- alpha-quartz SiO$_{2}$, biaxial ε$_{∥}$ = +1.2%, (0001) plane: PET-OMat-S (machine-learned potential) V/N 13.6 Å³/atom; vs experiment: unstrained SiO2 (P3121): volume = 12.58 Å³/atom (diffraction)
- SiGe [Pmma], at 6 GPa: Tersoff (force field) lowest zone-center optical phonon frequency (negative if imaginary) 180.3 cm⁻¹